Computed values

Compound, Symmetry, Case, Functional, Remark, Result, lab value
barium bismuth oxide BaBi2O6, P-31m, "Se_O center, site fraction 1/18", r²SCAN, -, calculated max. energy gap near E_F 1.006 eV; calculated occupied-unoccupied gap 1.006 eV, "undoped BaBi2O6 (PbSb2O6 type, P-31m): band gap = 1.93 eV"
ordered CrS1.5Se0.5, P3m1, -, r²SCAN+rVV10, -, calculated max. energy gap near E_F 0.247 eV; calculated occupied-unoccupied gap 0.247 eV, -
ilmenite NiTiO3, R-3, "Se_Ti center, site fraction 1/8", DD-RSH-CAM, not the ground state, calculated max. energy gap near E_F 4.167 eV; calculated occupied-unoccupied gap 4.167 eV; net magnetic moment of the simulation cell (spin only) 16 μ_B; largest on-site spin moment 1.819 μ_B, -
strontium copper fluoride Sr2CuF6, Cmce, "neutral Va_F center (3-fold site), 36-atom supercell", DD-r²SCANH, doubtful, calculated max. energy gap near E_F 5.699 eV, -
magnesium rhodium fluoride MgRhF6, R-3, "Bi_Rh center, site fraction 1/4", HSEsol, -, calculated max. energy gap near E_F 1.829 eV; largest on-site spin moment 0.779 μ_B, -
MnC2N2S2, P-1, "neutral Va_S center, 28-atom supercell", DD-RSH-CAM, -, calculated max. energy gap near E_F 5.083 eV; calculated occupied-unoccupied gap 5.083 eV; net magnetic moment of the simulation cell (spin only) 0.000 μ_B; largest on-site spin moment 4.632 μ_B, "undoped MnC2N2S2 (C2/m): band gap = 4.2 eV (powder, diffuse reflectance)"
orthorhombic Ba2SiO4, -, -, DD-PBE0, -, calculated max. energy gap near E_F 7.458 eV; calculated occupied-unoccupied gap 7.458 eV, -
Cd5Zn2STe6, P1, "neutral S_Te center (site 1 of 6), 28-atom supercell", DD-RSH-CAM, -, calculated max. energy gap near E_F 1.589 eV; calculated occupied-unoccupied gap 1.589 eV, -
BaHBr2, P2/m, "neutral Va_H center, 32-atom supercell", HSE, -, calculated max. energy gap near E_F 4.586 eV; calculated occupied-unoccupied gap 4.586 eV; net magnetic moment of the simulation cell (spin only) 1 μ_B; largest on-site spin moment 0.900 μ_B, -
Sr4Hf3ZrO12, P-1, -, DD-r²SCANH, -, calculated max. energy gap near E_F 6.742 eV; calculated occupied-unoccupied gap 6.742 eV, -
ZrBrCl, -, sheet, HSE, -, calculated max. energy gap near E_F 1.089 eV; calculated occupied-unoccupied gap 1.089 eV, -
GaAl5P3As3, Pm, -, HSE, -, calculated max. energy gap near E_F 2.056 eV; calculated occupied-unoccupied gap 2.056 eV, -
indium gallium aluminum antimonide In3GaAl2Sb6, P2, "neutral Va_In center (site 2 of 2), 24-atom supercell", GGA-PBEsol, -, calculated max. energy gap near E_F 0.200 eV; calculated occupied-unoccupied gap 0.000 eV, -
hexagonal ZnTe, P63mc, -, HSE, -, calculated max. energy gap near E_F 2.264 eV; calculated occupied-unoccupied gap 2.264 eV, "ZnTe (P63mc): band gap = 2.3 eV (nanostructure, micro-photoluminescence of single nanowires at room temperature)"
AlBP2, Pmn21, -, r²SCAN, -, calculated max. energy gap near E_F 0.852 eV; calculated occupied-unoccupied gap 0.852 eV, -
SiSe2, P21/c, "W_Si center (site 2 of 2), site fraction 1/8", r²SCAN+D3(BJ), -, calculated max. energy gap near E_F 1.015 eV; calculated occupied-unoccupied gap 0.575 eV, undoped SiSe2 (phase not stated): band gap = 2.4 eV
cesium scandium manganese bromide CsScMnBr6, P312, "Cl_Br center, 16.7% Cl doping", HSE, -, calculated max. energy gap near E_F 4.110 eV; calculated occupied-unoccupied gap 4.110 eV; net magnetic moment of the simulation cell (spin only) 5 μ_B; largest on-site spin moment 4.625 μ_B, -
Na3InP2O8, C2/m, "Si_P center, site fraction 1/8", GW (G₀W₀@r²SCAN), -, calculated max. energy gap near E_F 3.483 eV; calculated occupied-unoccupied gap 2.768 eV, -
sodium scandium silver chloride Na2ScAgCl6, R3, "neutral Cl_i center, 30-atom supercell", HSE, -, calculated max. energy gap near E_F 3.310 eV; calculated occupied-unoccupied gap 1.006 eV; net magnetic moment of the simulation cell (spin only) 1 μ_B; largest on-site spin moment 0.305 μ_B, -
ordered ZnS0.5Te0.5, Cm, "Sb_Te center (site 2 of 3), site fraction 1/9", HSE, -, calculated max. energy gap near E_F 0.617 eV; calculated occupied-unoccupied gap 0.000 eV, undoped ZnS0.5Te0.5 (alloy): band gap = 2.36 eV
åkermanite-type Ba2CoGe2O7, -, "neutral H_i center, 24-atom supercell", r²SCAN+rVV10, -, calculated max. energy gap near E_F 1.097 eV; calculated occupied-unoccupied gap 1.097 eV, -
sodium barium ruthenium oxide NaBa3RuO6, R-3c, "Co_Ru center, site fraction 1/4", LDA, "not the ground state; doubtful: the moment doesn't fit the electron count, so bands are partly filled on this k-mesh", calculated max. energy gap near E_F 0.329 eV; calculated occupied-unoccupied gap 0.000 eV, -
Ga3AlAs2Sb2, Pm, "neutral As-on-Sb antisite (next to 4 Ga), 32-atom cell", evGW@r²SCAN, -, calculated max. energy gap near E_F 0.575 eV; calculated occupied-unoccupied gap 0.575 eV, -
thorium cobalt antimonide ThCoSb, F-43m, "Rh_Co center, site fraction 1/8", HSE, -, calculated max. energy gap near E_F 1.114 eV; calculated occupied-unoccupied gap 1.114 eV, -